First-principles data

compound, symmetry, method, average volume per atom [Å^3/atom], observed
B2 GaRu, -, r²SCAN, 13.5, volume = 13.64 Å³/atom (diffraction)
CaCoRu2B2, Cmmm, r²SCAN, 12.6, -
Cu2O7Sr4, P2_1/c, r²SCAN+U, 13.9, -
AlBaInTe4, I222, r²SCAN+rVV10, 36.2, -